19H-CSi by HSE06 => calculated band gap 2.9 eV [experimental value: CSi (6H, P63mc): band gap 2.9 eV]
tetragonal CuIr [P4/mmm, No. 123] by SevenNet-l3i5 (machine-learned potential) => G$_{Hill}$ 30.56 GPa, isotropic Young's modulus in the Voigt–Reuss–Hill (VRH) scheme 87.58 GPa, c$_{11}$ 326.2 GPa, c$_{12}$ 154.5 GPa, c$_{13}$ 194.6 GPa, c$_{33}$ 233.9 GPa
antifluorite Mg$_{2}$Pb by HSE06 (remark: doubtful: the gap is so narrow that the bands may be crossed or inverted) => calculated band gap 0.1 eV
V3Pb [Pm-3n], on the lattice of V3Ge by PBE => DOS within ~0.2 eV of E$_{F}$ 1.216 states/eV per atom
CrGe$_{2}$MoTe$_{6}$, two-dimensional (2D) nanosheet, uniaxial strain of +2% in the sheet plane, transverse to the shortest primitive vector, no Poisson relaxation by rVV10 => electron affinity 4.9 eV
rhombohedral C$_{5}$PbSi$_{4}$ [R3m, No. 160], (0001)-plane biaxial strain: -2.4% by PET-OMat-S (machine-learned potential) => volume 11 Å³ per atom
CoNi3Si4 [R3], -3% biaxial strain in the (0001) plane by PET-OMAD-S (machine-learned potential) => volume 11 Å³ per atom
trigonal AlCu$_{2}$GaO$_{4}$ [P$\bar{3}$m1, No. 164] by MACE-MPA-0 (machine-learned potential) => G$_{Hill}$ 64.23 GPa, isotropic Young's modulus in the Voigt–Reuss–Hill (VRH) scheme 168.8 GPa, c$_{11}$ 232.9 GPa, c$_{12}$ 79.47 GPa, c$_{13}$ 86.83 GPa, c$_{33}$ 445.0 GPa
rock salt AsTb, (001)-plane biaxial strain: -2.25% by PBEsol => volume 23 Å³ per atom [experimental value: unstrained AsTb (Fm-3m): volume 24.73 Å³/atom (diffraction)]
Zn2SeTe [R3m] by HSE06 => calculated band gap 1.6 eV [experimental value: ZnSe0.5Te0.5 (alloy, F-43m): band gap 2.3 eV]
orthorhombic GeSiZr$_{2}$ [Pmn2$_{1}$, No. 31], -3% equibiaxial strain in (001), other strain components zero by LDA => DOS within ~0.2 eV of E$_{F}$ 0.251 states/eV per atom, strain energy 38.16 meV/atom, average in-plane stress (σ$_{xx}$ + σ$_{yy}$)/2 (tensile > 0) -12.60 GPa
NaGdTiO4 [Pbcm] by PBE+U => largest on-site spin moment 6.840 μB